Crystal & Symmetry & System & Functional & Remark & Highest optical phonon frequency at Γ [cm^-1] & lab value \\
\hline
hexagonal LiBC & P-6m2 & - & PET-OMat-S (machine-learned potential) & without LO-TO splitting & 1107 & LiBC (hexagonal, alternating B-C layers, P63/mmc): highest zone-centre phonon 1167 cm⁻¹ (single crystal, polarized Raman backscattering) \\
rhombohedral NbNi$_{3}$Si$_{4}$ & R3 & - & DFT (r2SCAN) & without LO-TO splitting & 425 & - \\
orthorhombic Mg$_{3}$V$_{2}$O$_{8}$ & Cmce & - & DFT (r2SCAN) & without LO-TO splitting & 925 & - \\
tetragonal Li$_{2}$BaSrSb$_{2}$ & P-4m2 & - & hybrid DFT (HSE06) & without LO-TO splitting & 243 & - \\
tetragonal Ag$_{2}$TeI$_{4}$ & I4/m & -0.8% biaxial strain in the (100) plane & GFN1-xTB (tight binding) & without LO-TO splitting & 169 & - \\
monoclinic Mg$_{2}$Zn$_{2}$SeS$_{3}$ & C2 & - & DFT (r2SCAN) & without LO-TO splitting & 350 & - \\
3R-NbS2 & R3m & +0.5% biaxial strain in the (0001) plane & rVV10 & without LO-TO splitting & 368 & unstrained NbS2 (3-layer polytype, R3m): highest zone-centre phonon 450 cm⁻¹ (Raman spectroscopy) \\
rhombohedral CuInAl$_{3}$GaO$_{8}$ & R3m & -1.5% biaxial strain in the (0001) plane & hybrid DFT (HSE06) & without LO-TO splitting & 805 & - \\
CsLiZrF6 & P312 & - & PET-MAD-S 1.6 (machine-learned potential) & without LO-TO splitting & 570 & - \\
tetragonal FeSi$_{2}$ & P4/mmm & -0.8% biaxial strain in the (001) plane & DFT (LDA) & without LO-TO splitting & 560 & - \\
Ag9Au & P4/mmm & - & DFT (r2SCAN) & without LO-TO splitting & 160 & - \\
tetragonal rutile SnO$_{2}$ & - & +0.8% uniaxial strain along [110] & PET-OMat-S (machine-learned potential) & without LO-TO splitting & 697 & unstrained SnO2 (rutile, P42/mnm): highest zone-centre phonon 776 cm⁻¹ (single crystal, B2g, Raman) \\
monoclinic ordered MoS$_{1.5}$Se$_{0.5}$ & Pm & - & r2SCAN+rVV10 & without LO-TO splitting & 455 & - \\
rhombohedral Co$_{2}$Ag$_{3}$ & R-3m & - & DFT (PBEsol) & without LO-TO splitting & 228 & - \\
orthorhombic perovskite LaGaO$_{3}$ & - & +1.5% biaxial strain in the (001) plane, other dimensions held & DFT (PBEsol) & without LO-TO splitting & 642 & - \\
InB4AsSb4 & R3m & - & DFT (r2SCAN) & without LO-TO splitting & 649 & - \\
CaMg5Se6 & C2/m & - & DFT (r2SCAN) & without LO-TO splitting & 318 & - \\
monoclinic RbTaSI$_{4}$ & C2 & on the lattice of RbTaSBr4 & r2SCAN+D3(BJ) & without LO-TO splitting & 486 & - \\
cubic ordered Mg$_{0.75}$Cd$_{0.25}$ & Fm-3m & - & SOGGA & without LO-TO splitting & 242 & - \\
tetragonal Zr$_{3}$Sc$_{3}$Ru$_{2}$Pd$_{4}$ & I4/mmm & -0.8% biaxial strain in the (110) plane & DFT (r2SCAN) & without LO-TO splitting & 267 & - \\
NiAs-type SnCu & P63/mmc & +2% biaxial strain in the (0001) plane & rev-vdW-DF2 & without LO-TO splitting & 229 & - \\
PtB & P63/mmc & - & PBEsol+SOC & without LO-TO splitting & 682 & - \\
Al3W2Mo & P2/m & - & DFT (PBEsol) & without LO-TO splitting & 370 & - \\
cubic ScZrSi$_{4}$ & F-43m & - & hybrid DFT (HSE06) & without LO-TO splitting & 393 & - \\